Sr3Ag2Zn4Ga6 (I4/mmm) | DFT (r2SCAN) | volume: 21 Å³ per atom
BaTaO2N (Pmma), no spin | DFT (PBE) | volume: 14 Å³ per atom
Cs2CoCrS4 (C2, No. 5) | DFT (r2SCAN) | volume: 30 Å³ per atom
MgAsP (Pna21, No. 33) | DFT (r2SCAN) | volume: 25 Å³ per atom
Y3Ni4Si4 (Immm, No. 71) | DFT (r2SCAN) | volume: 17 Å³ per atom
La2MgAl2 (P4/mbm, No. 127), NM calculation | DFT (r2SCAN) | volume: 28 Å³ per atom
RbMo3O8 (P-3m1, No. 164) | hybrid DFT (HSE06) | volume: 19 Å³ per atom
α-MnTe (P63/mmc) | DFT (PBE) | volume: 23 Å³ per atom [experimental value: volume = 25.20 Å³/atom (diffraction)]
Ra2HgWO6 (Fm-3m, No. 225) | r²SCANh | volume: 15 Å³ per atom
YPd3B2 (P6/mmm) | DFT (PBE) | volume: 14 Å³ per atom
GeH4 (C2221, No. 20) | r²SCAN+D4 | volume: 12 Å³ per atom
Sr2Bi2O5 (P21/m, No. 11) | hybrid DFT (HSE06) | volume: 19 Å³ per atom